{"formula": "L21 Co2TiAl", "xc": "r²SCAN+D4", "volume [Å³ per atom]": 12.2}
{"formula": "F4 Sn1", "sg": "No. 139", "experimental value": "volume 13.01 Å³/atom (diffraction)", "xc": "r²SCAN0", "volume [Å³ per atom]": 12.8}
{"formula": "Ca2 N1", "sg": "No. 166", "experimental value": "volume 24.02 Å³/atom (298 K, diffraction)", "xc": "optB86b-vdW", "volume [Å³ per atom]": 23.2}
{"formula": "Ag2 Nb1 P2 S8", "sg": "No. 62", "experimental value": "volume 20.92 Å³/atom (diffraction)", "xc": "rev-vdW-DF2", "volume [Å³ per atom]": 21.1}
{"formula": "Fe1 Ge3 K2 Se8", "sg": "No. 4", "experimental value": "volume 28.22 Å³/atom (153 K, diffraction)", "xc": "r²SCAN+D3", "remark": "D3 may have made this false", "volume [Å³ per atom]": 28.3}
{"formula": "AlB2-type ScB2", "sg": "P6/mmm", "experimental value": "volume 10.08 Å³/atom (diffraction)", "xc": "PET-OMATPES (a learned potential that was trained on r²SCAN), at its own relaxed structure and not DFT's", "volume [Å³ per atom]": 10.1}
{"formula": "jacobsite (MnFe2O4)", "experimental value": "volume 10.96 Å³/atom (diffraction)", "xc": "RPBE", "volume [Å³ per atom]": 11.2}
{"formula": "A15 Cr3Ga", "sg": "Pm-3n", "experimental value": "volume 12.58 Å³/atom (diffraction)", "xc": "optB88-vdW", "volume [Å³ per atom]": 12.0}